DFT results

Compound & Symmetry & Case & Method & Result & observed \\
\hline
TaS₂ & No. 166 & molybdenum-for-tantalum substitution, 1 of 8 replaced & r²SCAN+D3(BJ) & substitution energy 1.52 eV & - \\
Sr₃Pd₃Si & No. 2 & neutral native silicon interstitial, 28-atom supercell & r2SCAN & largest shift of a host atom 0.792 Å & - \\
rhombohedral BaBiO₃ & - & - & PBEsol & formation energy -1.90 eV per atom & - \\
cubic antiperovskite Ba₃SnO & - & - & AM05 & bulk modulus 41 GPa & - \\
SrAu2Ga & P63/mmc & (11-20) surface, 11.3 Å film & HSE06 & calculated band gap 0.00 eV & - \\
Ba₂YTaO₆ & No. 87 & hafnium-for-yttrium substitution, 1 of 4 replaced & HSE06 & calculated widest gap near the Fermi level 4.717 eV; calculated gap between filled and empty levels 0.000 eV & undoped Ba2YTaO6 (Fm-3m): band gap = 4.6 eV (powder, diffuse reflectance) \\
rutile MgF₂ & No. 136 & (100) face, slab thickness = 13.9 Å & HSE12 & ionization potential 11.64 eV & - \\
Lu2Si2O7 & C2/m & Rh substituting for Si, 25% Rh & TASK & net spin moment of the cell 1 μB; largest spin moment on one atom 0.583 μB & - \\
Fe₅Ni₄Ir₂Ga & No. 1 & - & r2SCAN & calculated band gap 0.00 eV & - \\
Ta2W9Mo & P-3m1 & - & r2SCAN & volume 16.1 Å³ per atom & - \\
NbW₂SnS₈ & No. 156 & neutral missing sulfur atom (site 1 of 8), 36-atom supercell & HSE12s+SOC & density of states within about 0.4 eV of the Fermi level 0.217 states/eV per atom & - \\
Cu₂CdGeSe₂Te₂ & No. 5 & silicon-for-germanium substitution, 1 of 4 replaced & r2SCAN & calculated widest gap near the Fermi level 0.257 eV; calculated gap between filled and empty levels 0.257 eV & - \\
Hf₂NbCr₂N₅ & No. 160 & boron-for-nitrogen substitution (next to 3 Hf and 3 Nb), 1 of 20 replaced & PBEsol & density of states within about 0.4 eV of the Fermi level 0.392 states/eV per atom; spin polarisation near the Fermi level 12.55 %; net spin moment of the cell 18.36 μB; largest spin moment on one atom 2.121 μB & - \\
HfFeB₄ & No. 65 & - & optB86b-vdW & density of states within about 0.4 eV of the Fermi level 0.344 states/eV per atom & - \\
Ge7C & Pm & - & HSE12s & density of states within about 0.4 eV of the Fermi level 0.061 states/eV per atom & - \\
ordered Hf₀.₅Zr₀.₅W₂ & No. 216 & - & r²SCAN+D3(BJ) & density of states within about 0.4 eV of the Fermi level 0.420 states/eV per atom & - \\